Calculations on Cu_Ge in BaGe4O9 (barium tetragermanate) in P321 with r2SCAN, against HSE06's band edges yield a donor ionization energy of 4.16 eV, an acceptor level above the VBM of 1.70 eV and a deepest defect transition level, from the nearer of the VBM and CBM of 1.70 eV. With r2SCAN meta-GGA, we obtain for Si2Se in Cmcm a B0 of 29 GPa. With an optimally tuned hybrid (PBE-based), we obtain for cubic dysprosium oxide (remark: 4f levels left out) a calculated difference between the minimum direct gap and the fundamental gap with the optimally tuned hybrid functional of 0.02 eV, a short-range HFX fraction αSR (tuned) of 27.0 % and a mean-square spread of the Wannier orbital chosen for optimal tuning of 1.24 Å². With HSE06 hybrid DFT, we obtain for TlGaTe2 (thallium gallium telluride) in I4/mcm a calculated band gap of 1.01 eV. When TlGaTe2 (I4/mcm) is measured, the band gap is 0.84 eV (thermal gap from electrical transport). With r2SCAN meta-GGA, we obtain for NbTi4Te8 in C2/m a B0 of 48 GPa. Calculations on As (arsenic) in R-3m (non-spin-polarized) with r2SCAN meta-GGA yield a density ρ of 4.36 g/cm^3 and a cohesive energy of the solid of 2.86 eV atom⁻¹. In experiments on As (rhombohedral, R-3m), the density is 5776 kg/m³. Calculations on the (110) surface of BeCu7 in P4/mmm with r2SCAN meta-GGA yield an E_vac − EF of 4.63 eV. With r2SCAN+rVV10, we obtain for ZnTbCsSe3 in Cmcm a heat of formation of -1.66 eV atom⁻¹. Calculations on neutral V_Mg in MgBa2Li6 in C2/m with r2SCAN+rVV10 yield a total magnetic moment change ΔM upon vacancy formation of 0.00 Bohr magnetons. Calculations on In9Cu11 in P2/m (pH: 7) with a Pourbaix diagram (r2SCAN, with tabulated energies of ions and oxides) yield a ΔG_pbx (pH 7, 0 V) of 0.28 eV atom⁻¹, a dissolved plus gaseous atom fraction on an O- and H-free basis (pH = 7, E = 0 V) of 0.00 % and a volume ratio of oxygen-containing solid products to the parent phase at pH 7 and 0 V of 1.7. Calculations on chalcopyrite BeGeP2 with an optimally tuned hybrid with spin-orbit coupling yield a calculated band gap of 1.62 eV. Calculations on the (001) surface of Zr3AgN in Cmcm with r2SCAN meta-GGA yield a surface energy γ of 1.87 J m-2. With r2SCAN+rVV10, we obtain for Pb3GeTe4 in P4/mmm a shear modulus of elasticity of 30 GPa and an E-modulus of 73 GPa. With HSE06 hybrid DFT, we obtain for MgNb2O6 (magnesium niobate) in P2_1/c a calculated band gap of 4.85 eV. Experiment gives MgNb2O6 (Pbcn) an optical gap of 4.2 eV (single crystal, 15 K, optical absorption edge). With r2SCAN meta-GGA, we obtain for δ-Ni3Nb a heat of formation of -0.28 eV atom⁻¹. As measured, it has a formation enthalpy of -127.2 kJ/mol, or -0.3296 eV/atom (powder, calorimetry). With r2SCAN meta-GGA, we obtain for NaMg2Si3O9H in P-1 a net magnetic moment μ of 0.00 Bohr magnetons per atom. Calculations on Zn2Mo3O8 in P63mc with r2SCAN+U yield an atomic volume of 11.0 Å^3/atom. Experimentally, it has a volume of 10.94 Å³/atom (diffraction). With r2SCAN meta-GGA, we obtain for SnPd5Y in P4/mmm a shear modulus of elasticity of 47 GPa and an E-modulus of 127 GPa. With HSE06 with spin-orbit coupling where it matters, at 300 K, we obtain for thortveitite-type cadmium pyroarsenate (carriers: holes) a HSE06 density-of-states hole mass mdh of 2.58 m_0. Calculations on Fe2MoO4 (molybdenum ferrite) in Imma with r2SCAN meta-GGA yield a heat of formation of -1.60 eV atom⁻¹. With r2SCAN+rVV10, we obtain for La4Ge3 in I-43d a B0 of 54 GPa. Calculations on Nb3Te in Pm-3n with RPBE (remark: −0.85 eV on another face) yield a H adsorption energy (RPBE) of -0.63 eV. With r2SCAN+rVV10, we obtain for HgBaS2 in Pmc2_1 a heat of formation of -1.40 eV atom⁻¹. Calculations on YCrB2O6 in R-3 with HSE06 hybrid DFT (remark: the magnetic order is undecided) yield a net magnetic moment μ of 0.00 Bohr magnetons per atom.